DFT results

| crystal | symmetry | system | expt. | theory | remark | result |
|---|---|---|---|---|---|---|
| Zn2ZrO4 | Imma, No. 74 | - | - | GGA-PBEsol | - | softest optical mode frequency at q = 0 (negative if unstable) 39.36 cm⁻¹ |
| TaW5 | Cmmm | - | - | PET-OMat-S (machine-learned potential) | - | Voigt–Reuss–Hill shear modulus 118.0 GPa; Young's modulus E in the Hill approximation 309.9 GPa; Poisson's ratio from the Hill-averaged bulk and shear moduli 0.314; longitudinal sound speed in the polycrystalline material 4.843 km s⁻¹; transverse wave speed cT in a polycrystalline solid 2.524 km s⁻¹; Debye characteristic temperature from elastic data 330.6 K |
| lead(IV) oxide (PbO2) | Pnnm, No. 58 | - | PbO2 (tetragonal, P42/mnm): formation enthalpy = -274.5 kJ/mol (298 K) | SevenNet-l3i5 (machine-learned potential) | - | ΔHf -0.83 eV/atom |
| HfNb3CN3 | Pm-3m, No. 221 | - | - | r2SCAN+rVV10 | doubtful: it includes the strain energy of another functional's geometry | ΔHf -1.33 eV/atom |
| SrAlSi | I41md, No. 109 | - | - | HSE | - | DOS within ~0.2 eV of EF 0.333 states/eV per atom |
| WRh3 | I4/mmm, No. 139 | at 5 gigapascals | WRh3 (P63/mmc) at ambient pressure: volume = 14.00 Å³/atom (diffraction) | MACE-MPA-0 (machine-learned potential) | - | cell volume per atom 14.4 Å^3/atom |
| CoPd7 | I4/mmm, No. 139 | - | - | GGA-PBEsol | - | transverse wave speed cT in a polycrystalline solid 2.483 km s⁻¹; Debye characteristic temperature from elastic data 343.1 K |
| Ir2Ag3 | R-3m, No. 166 | - | - | r²SCAN | - | D_calc 14.95 g/cm³; mean distance to the closest neighbouring atom 2.754 Å; unit cell dimension a 2.754 Å; c-axis lattice parameter 35.93 Å; average Ir-site bond length (12 nearest neighbors) 2.810 Å |
| MgYCuZn | F-43m, No. 216 | - | - | HISS | - | C44 40.38 GPa; Poisson's ratio from the Hill-averaged bulk and shear moduli 0.275; longitudinal sound speed in the polycrystalline material 4.621 km s⁻¹; transverse wave speed cT in a polycrystalline solid 2.573 km s⁻¹; Debye characteristic temperature from elastic data 318.1 K |
| wurtzite zinc telluride | P63mc, No. 186 | under biaxial strain of +3% in the (11-20) plane, other dimensions fixed | unstrained ZnTe (F-43m): highest zone-centre phonon = 176.8 cm⁻¹ (inelastic neutron scattering at room temperature) | bond-order (force field) | without LO-TO splitting | top zone-centre optical mode 226 cm⁻¹ |
| LaZnPO | R-3m, No. 166 | -3% uniaxial deformation along [11-20] | - | HSE | - | cell volume per atom 18.2 Å^3/atom |
| TlCdBiCl6 | P312 | - | - | r²SCAN | - | hole effective mass (harmonic mean over directions) 1.952 m_e |
| Cu2GaScTe4 | I-4, No. 82 | fixed Cu2GaAlTe4 cell | - | LDA | - | calculated Eg^dir 0.959 eV |
| CuBO2 | I-42d, No. 122 | - | - | MS0 | - | cell volume per atom 8.0 Å^3/atom |
| SrPt3Tl2 | P6/mmm, No. 191 | - | - | r²SCAN | - | DOS within ~0.2 eV of EF 0.269 states/eV per atom |
| AuCoS2 | R-3m, No. 166 | - | - | GGA-PBEsol | - | Voigt–Reuss–Hill shear modulus 46.48 GPa; Young's modulus E in the Hill approximation 124.2 GPa; maximum zone-centre phonon frequency ω_max of the modelled cell 440.3 cm⁻¹; Poisson's ratio from the Hill-averaged bulk and shear moduli 0.336; longitudinal sound speed in the polycrystalline material 4.806 km s⁻¹; transverse wave speed cT in a polycrystalline solid 2.386 km s⁻¹ |
| LaMn2AlGaB | P4mm, No. 99 | - | - | GGA-PBEsol | - | magnetic moment 0.38 μB per atom |
| YAg2Si2 | I4/mmm, No. 139 | - | - | PET-OMat-S (machine-learned potential) | - | cell volume per atom 18.6 Å^3/atom |
| LaNi2Mg | R-3m, No. 166 | - | - | GGA-PBEsol | - | resistivity–mean free path product in the basal plane 11.97 10⁻¹⁶ Ω m²; (ρλ)_c 22.03 10⁻¹⁶ Ω m²; Poisson's ratio from the Hill-averaged bulk and shear moduli 0.315; longitudinal sound speed in the polycrystalline material 4.141 km s⁻¹; transverse wave speed cT in a polycrystalline solid 2.151 km s⁻¹; Debye characteristic temperature from elastic data 268.9 K |
| Li2MgCdP2 | P-4m2, No. 115 | - | - | LAK | - | calculated Eg^dir 2.430 eV |
| LuMgNO | P4/mmm, No. 123 | +1% biaxial strain parallel to (110) | - | rSCAN | - | cell volume per atom 12.1 Å^3/atom |
| In2Ti2O7 | C2/m, No. 12 | -3% biaxial strain parallel to (001) | - | HSE | - | calculated Eg^dir 4.904 eV; elastic strain energy 17.98 meV per atom; mean in-plane normal stress in the tension-positive convention -7.183 GPa |
| Nb3Ga2 | P4/mbm | - | - | SOGGA | - | ΔHf -0.43 eV/atom |
| Cd2MgZn3Te6 | P1, No. 1 | - | - | PET-OMat-S (machine-learned potential) | - | K0 38 GPa |